DFT results

We ran r2SCAN on Ti₄Ru₃Cu₃ in R-3m and found that its ΔHf is -0.33 eV atom⁻¹.

When Ca3Fe4V6O24 in P-1 is calculated with r2SCAN+U, the shear modulus is 37 GPa and the tensile modulus is 99 GPa.

When TaMoCo₄Zn₂ in P4/mmm is calculated with r2SCAN, the volume per atom is 12.7 Å^3/atom.

We ran diffusion Monte Carlo on cohesion (with LDA's fixed nodes, against r2SCAN) on magnesium aluminum oxide spinel in Fd-3m and found that its DMC correction to the cohesive energy is -0.06 eV atom⁻¹.

We ran r2SCAN+rVV10 on Cu3Ga5P2Se6 in I-43m and found that its shear modulus is 37 GPa and its tensile modulus is 95 GPa.

We ran r2SCAN on Ir₆Ge in C2/m and found that its calculated density is 19.78 g/cm^3, its energy relative to competing phases is 28 meV/atom, its cohesive energy is 6.73 eV atom⁻¹ and its DOS(EF) is 0.75 per eV per atom.

We ran r2SCAN on BaFe₂GeSe₆ in P-1 and found that its calculated VBM–CBM gap is 0.00 eV.

When Ti₃Pt₅ in Ibam is calculated with r2SCAN, the volume per atom is 15.4 Å^3/atom. When it is measured, the volume is 15.21 Å³/atom (diffraction).

We ran r2SCAN+rVV10 on the (101) surface of Be4As2S in P42/nmc and found that its surface energy is 0.83 J/m2.

When Hf₃V₂O₈ in P2/c is calculated with HSE06, the site magnetic moment (max.) is 2.10 Bohr magnetons, the saturation magnetic polarisation Js is 0.00 T and the E(lowest non-FM order) − E(FM) is -300 meV per magnetic atom.

We ran LDA on Co₂Ga₃ in I4/mmm and found that its volume per atom is 13.2 Å^3/atom.

When PdHf₂O₅ in C2 (ISPIN = 1) is calculated with r2SCAN, the calculated density is 9.56 g/cm^3 and the cohesive energy is 6.78 eV atom⁻¹.

We ran r2SCAN on Zn₃ZrO₅ in Pc and found that its calculated density is 5.43 g/cm^3, its energy relative to competing phases is 172 meV/atom and its cohesive energy is 4.87 eV atom⁻¹.

When CuCoO₂ in I2₁3 is calculated with r2SCAN+U, the shear modulus is 15 GPa and the tensile modulus is 43 GPa.

When CoPt3 in P-6m2 is calculated with r2SCAN, the volume per atom is 14.5 Å^3/atom. Experimentally, CoPt3 (Pm-3m) has a volume of 14.06 Å³/atom (diffraction).

We ran r2SCAN on NiAl₃O₄(OH)₄ in P-1 and found that its total magnetic moment per atom is 0.06 μB per atom.

When TaMnSi₂ in P2₁ is calculated with r2SCAN (remark: the magnetic order is undecided), the total magnetic moment per atom is 0.00 μB per atom.

We ran G0W0@HSE06 with spin-orbit coupling on Pb₄OSe₃ in Pm-3m (start: HSE06) and found that its energy margin of the class assignment at the G0W0 level is 0.48 eV, its signed inversion gap at the G0W0 level (negative when bands are inverted) is -1.10 eV and its lasting inversion energy E_inv at the G_0W_0 level is -0.48 eV.

When the (001) surface plane of AgOF in P-1 is calculated with r2SCAN, the surface energy is 0.09 J/m2.

We ran r2SCAN+DMFT at 600 K with J = 0.74 eV on CrNb₁₂O₁₀ in P4/mmm (j: 0.74, double counting: following, bands: r2scan, kelvin: 600) and found that its DMFT magnetic-ion character of the band-edge states (lesser of the two edge values, 0 if there is no gap or a broad band defines it) is 0.00 %.

When Ba2V5SbAs4 in I4/m is calculated with r2SCAN (remark: the magnetic order is undecided), the total magnetic moment per atom is 0.08 μB per atom.

We ran r2SCAN on PtSi3 in I4mm and found that its calculated density is 5.97 g/cm^3, its energy relative to competing phases is 322 meV/atom, its cohesive energy is 4.94 eV atom⁻¹ and its DOS(EF) is 0.31 per eV per atom.

We ran r2SCAN+rVV10 on CuBiSb₂ in P-3 and found that its total magnetic moment per atom is 0.00 μB per atom.

When V₃Co₉Si₄ in Pm-3m is calculated with PBEsol, the B0 is 238 GPa.